DFT results

1. O4 Ti1 V1 (Cmmm): DFT (PBEsol) calculated energy gap 0.00 eV
2. tantala (Ta2O5) (Cmmm), (010) surface, 6.4-Å-thick slab: HSE06@PBE calculated energy gap 3.83 eV [measured: bulk Ta2O5 (Amm2): band gap = 4.0 eV (powder, diffuse reflectance)]
3. Nb1 S4 Sb1 (P2/m), atomically thin sheet, layer count 3: DFT-LDA calculated energy gap 0.00 eV
4. cubic indium(III) nitride, (110) surface, 3.6-Å-thick slab: HSEsol calculated energy gap 1.96 eV [measured: bulk InN (zincblende, F-43m): band gap = 0.61 eV (direct)]
5. Bi1 Sb1 Se1 Te2 (R3m), atomically thin sheet, layer count 2: hybrid DFT (HSE06) calculated energy gap 0.67 eV
6. ordered Al0.25Ga0.75N (Cm): DFT (r2SCAN) calculated energy gap 3.05 eV [measured: Al0.25Ga0.75N (alloy, P63mc): band gap = 3.95 eV (film, 106 nm, 300 K, spectroscopic ellipsometry)]
7. Mg2GeO2Se2 (Cm): PBE0@PBE calculated energy gap 2.35 eV
8. Al1 B1 N2 (R3m), (11-20) surface, 5.7-Å-thick slab: DFT (PBE) calculated energy gap 2.62 eV
9. Mo1 S2 Se2 W1 (Pm), atomically thin sheet, 1L: PBE0@PBE calculated energy gap 2.93 eV [measured: Mo1 S2 Se2 W1 (alloy, P63/mmc): optical gap = 1.74 eV (nanostructure, UV-Vis absorbance)]
10. ordered PbS0.6Se0.4 (R-3m), (11-20) surface, 6.3-Å-thick slab: DFT (r2SCAN) calculated energy gap 0.00 eV
11. Ir1 Nb1 Ta2 (Fm-3m), (110) surface, 4.5-Å-thick slab: DFT (r2SCAN) calculated energy gap 0.00 eV
12. BiTaO4 (I41/amd), (110) surface, 7.9 Å film: DFT (PBE) calculated energy gap 3.07 eV [measured: bulk BiTaO4 (P-1): band gap = 3.06 eV (powder, UV-vis diffuse reflectance)]
13. ordered Zr0.5Ti0.5Si, thin film exposing the (100) face, thickness ≈ 8 Å, indices referred to the ordered cell, Hf substituted for the outermost Ti: DFT (PBEsol) calculated energy gap 0.00 eV
14. As4 Ga3 In3 Sb2 (Cm), (010) surface, 6.4-Å-thick slab: PBEsol0 calculated energy gap 1.16 eV
15. N3 Sc2 Y1 (C2/m): PBE0 calculated energy gap 1.60 eV
16. Cd1 O6 Sn2 Zn1 (R3): DFT (PBE) calculated energy gap 1.08 eV
17. lithium hexafluorohafnate (Li2HfF6) (P-31m), (10-10) surface, 8.6-Å-thick slab: HSE06@PBE calculated energy gap 9.69 eV
18. perovskite cadmium metastannate, (001) surface, 8.3-Å-thick slab: r2SCAN+D3(BJ) calculated energy gap 1.08 eV [measured: bulk CdSnO3 (Pnma): band gap = 3.0 eV (powder)]
19. Al1 As3 Ga2 (Imm2), (100) surface, 8.1-Å-thick slab: HSE06@PBE calculated energy gap 1.68 eV
20. S1 Se1 W1 (P-3m1), atomically thin sheet, 1L: hybrid DFT (HSE06) (remark: doubtful: the step to a band edge, which was taken from another method's bands, may not hold here) calculated energy gap 2.41 eV [measured: S1 Se1 W1 (P3m1): optical gap = 1.89 eV (film, 1 layer, 4 K, reflectance contrast and photoluminescence)]
21. rock-salt sodium fluoride (Fm-3m): HSE06+D3(BJ) calculated energy gap 8.50 eV [measured: band gap = 11.5 eV]
22. C1 Ga2 S1 (R3m): PBE+D3(BJ) calculated energy gap 0.91 eV
23. ordered TaAs0.5P0.5 (P-6m2), (11-20) surface, 10.0-Å-thick slab: revPBE calculated energy gap 0.00 eV
24. Al1 In2 N5 Y2 (C2/m): vdW-DF-cx calculated energy gap 1.36 eV
25. ordered In0.5Al0.5Sb (P3m1), (11-20) surface, 6.7-Å-thick slab: HSE06@PBE calculated energy gap 0.98 eV
26. TaVN2 (Pmm2): DFT (PBEsol) calculated energy gap 0.00 eV
27. zinc-blende cuprous chloride, (110) surface, 5.6-Å-thick slab: DFT (r2SCAN) calculated energy gap 1.78 eV [measured: bulk CuCl (F-43m): band gap = 3.4 eV]
28. C1 Fe2 Si1 Th1 (Cmcm), (100) surface, 5.8-Å-thick slab: DFT (PBEsol) calculated energy gap 0.00 eV
29. Pd1 Pt1 Si1 (C2/m): DFT (PBEsol) calculated energy gap 0.00 eV
30. orthorhombic dicobalt phosphide, (001) surface, 9.8-Å-thick slab: DFT (PBE) calculated energy gap 0.00 eV
31. Se1 Te5 (C2), (100) surface, 5.8-Å-thick slab: HSE06@PBE calculated energy gap 0.42 eV
32. O4 Rh1 Ta1 (I4_1md), (110) surface, 7.1-Å-thick slab: revTPSS calculated energy gap 0.59 eV